First-principles data

a (001)-oriented Zn3BeS4 surface in I-42m (outermost layer a half layer of Zn, subsurface 2 S, from the bulk band edges) was studied in r²SCAN, where its electron affinity χ equals 2.44 eV.

N at the O position in PdSe2O5 in C2/c (site 8f at 0.13 0.23 0.51, in equilibrium with the phases into which the crystal would decompose) was studied in r2SCAN+rVV10 with HSE06 band edges, where its formation energy in the +1 charge state with the Fermi level at the valence band maximum equals 4.52 eV, its formation energy in the 0 charge state with the Fermi level at the valence band maximum equals 3.56 eV and its formation energy in the -1 charge state with the Fermi level at the valence band maximum equals 5.08 eV.

Within r²SCAN, a (201)-oriented melilite-type Dy2Be2GeO7 surface (outermost layer 2 O, subsurface O) is found to have a surface energy γ of 1.38 J/m2.

Within r²SCAN, a (100)-oriented Ba2BiScO6 surface in Fm-3m (outermost layer Ba2O2, subsurface BiScO4, from the bulk band edges) is found to have an electron affinity χ of 1.79 eV.

O at the Se position in RuPSe in P21/c was studied in r2SCAN with HSE06 band edges (remark: further charges may be stable), where its ZPL energy for electron capture by the +2 charge state equals 0.49 eV, its Franck–Condon shift for electron capture at charge +2 equals 0.10 eV, its peak photon energy emitted if electron capture by the +2 charge state is radiative equals 0.40 eV and its emission linewidth at room temperature for electron capture by the +2 charge state equals 0.17 eV.

A Zn vacancy in Zn2As2O7 in C2/c (site 8f at 0.18 0.31 0.71) was studied in r2SCAN with HSE06 band edges, where its ZPL energy for electron capture by the -1 charge state equals 2.18 eV, its Franck–Condon shift for electron capture at charge -1 equals 1.23 eV, its mean energy of the phonons coupled to electron capture by a center of charge -1 equals 73 meV, its lower-bound Huang-Rhys factor for capture of an electron by the defect with charge -1 equals 16.9, its classical ΔEb for nonradiative electron capture at charge -1 equals 0.18 eV and its peak photon energy emitted if electron capture by the -1 charge state is radiative equals 0.94 eV.

Within HSE, Si at the Ga position in langasite-type La3Ga5SnO14 (site 2d at 1/3 2/3 0.47) (remark: By its imaginary polar vibration the perfect crystal would distort at 0 K, and these numbers are for the undistorted form) is found to have a charge-state transition level (+/0) referenced to the VBM of 5.18 eV and a charge-state transition level (+/0) under the CBM of 0.00 eV.

A dilute Te impurity in V2B3 in Cmcm was studied in r²SCAN (remark: it replaces V; with a chemical potential of -1.53 eV for the replaced atom), where its solution energy referenced to the solute's elemental chemical potential equals 7.18 eV.

P at the S position in In2S3 in I41/amd (site 16h at 0 0.02 0.41) was studied in HSE, where its charge-state transition level (+/0) referenced to the VBM equals 0.29 eV, its charge-state transition level (+/0) under the CBM equals 1.57 eV, its charge-state transition level (0/-) referenced to the VBM equals 0.53 eV and its charge-state transition level (0/-) under the CBM equals 1.34 eV.

The (11-24) surface of CaZrTeO6 in P-31c (ending in O over O and CaZrTeO2) was studied in r²SCAN, where its occupied surface-state energy referenced to the valence band top equals 0.48 eV, its unoccupied surface-state depth (Ec − Ess) equals 0.22 eV and its tensile surface stress τ averaged over in-plane directions equals 0.8 N/m.

Within r2SCAN on a learned potential's paths, O vacancy diffusion in BaY2O4 in Pnma (ion charge: -2, path: the easiest) is found to have a diffusion barrier of 0.53 eV.

A neutral O vacancy in NbO2 in P21/c (site 4e at 0.12 0.73 0.4, O-rich) was studied in r²SCAN, where its net moment change equals 0.0 μ_B.

The Bi self-interstitial in BiSb7Te12 in C2/m was studied in r2SCAN+rVV10 with HSE06 band edges (remark: further charges may be stable), where its charge-state transition level (3+/2+) referenced to the VBM equals 0.47 eV, its charge-state transition level (3+/2+) under the CBM equals 0.01 eV, its charge-state transition level (2+/+) referenced to the VBM equals 0.48 eV, its charge-state transition level (2+/+) under the CBM equals 0.00 eV, its charge-state transition level (+/0) referenced to the VBM equals 0.48 eV and its charge-state transition level (+/0) under the CBM equals 0.00 eV.

Within DD-RSH-CAM, N at the S position in kesterite-type Cu2ZnGeS4 is found to have a charge-state transition level (0/-) referenced to the VBM of 1.16 eV and a charge-state transition level (0/-) under the CBM of 1.26 eV.

Within r2SCAN+rVV10 with HSE06 band edges, Sn at the In position in Cu2InAlTe4 in I-4 is found to have a FWHM at room temperature of the luminescence from hole capture by a centre of charge 0 of 0.21 eV.

CaAl2O4-II was studied in r²SCAN, where its average volume per atom equals 12.5 Å³ per atom. As measured, it has a volume of 12.76 Å³/atom (diffraction).